Simulation summary

PBE+U gives orthorhombic Ca2LaMn3O7 (calcium lanthanum manganese oxide) [No. 47] a volume of 14 Å³ per atom.

PBEsol gives tetragonal SiO2 [No. 141] a volume of 9 Å³ per atom. As measured, SiO2 (P3221) has a volume of 12.56 Å³/atom (diffraction).